[DFT-r2SCAN] Ba2Sr2Ti2Te7Se (P1): average volume per atom = 37 Å³ per atom
[DFT-PBEsol] YAuSi (P63mc): average volume per atom = 20 Å³ per atom [experiment: volume 20.03 Å³/atom (diffraction)]
[GFN1-xTB (tight binding)] Ga3Al2P4Sb (R3m): average volume per atom = 23 Å³ per atom
[DFT-PBEsol] ScIn2AlN4 (R-3m), +1.2% (0001) biaxial strain: average volume per atom = 11 Å³ per atom
[DFT-r2SCAN] RuP4 (C2221): average volume per atom = 16 Å³ per atom [experiment: RuP4 (P-1): volume 15.44 Å³/atom (diffraction)]
[PET-OMAD-S (machine-learned potential)] AgBiO3 (C2/m): average volume per atom = 15 Å³ per atom [experiment: AgBiO3 (R-3): volume 14.81 Å³/atom (diffraction)]
[DFT-PBEsol] Al5PAs4 (Imm2): average volume per atom = 22 Å³ per atom
[DFT-r2SCAN] B3P2Sb (Imm2), at 2 GPa: average volume per atom = 13 Å³ per atom
[DFT-r2SCAN] AuCuIn2Te4 (I-4): average volume per atom = 32 Å³ per atom
[PET-MAD-S 1.6+D3(BJ) (machine-learned potential)] TeAsI (P3m1): average volume per atom = 32 Å³ per atom
[SOGGA] SnSbAsO6 (P312): average volume per atom = 13 Å³ per atom
[r2SCAN+rVV10] V3S2 (I4/mmm), at 6 GPa: average volume per atom = 13 Å³ per atom
[DFT-HSE06] MnAl2 (P4/mmm) (remark: doubtful): average volume per atom = 18 Å³ per atom
[DFT-r2SCAN] Mn2AlB2 MAB phase, under uniaxial strain of -1% in the [100] direction: average volume per atom = 9 Å³ per atom [experiment: unstrained Mn2AlB2 (Cmmm): volume 9.35 Å³/atom (diffraction)]
[PBEsol+D3(BJ)] LiSr2AsO (P4/mmm): average volume per atom = 20 Å³ per atom
[DFT-PBEsol] Sn4SSeTe2 (R-3m), at 6 GPa: average volume per atom = 25 Å³ per atom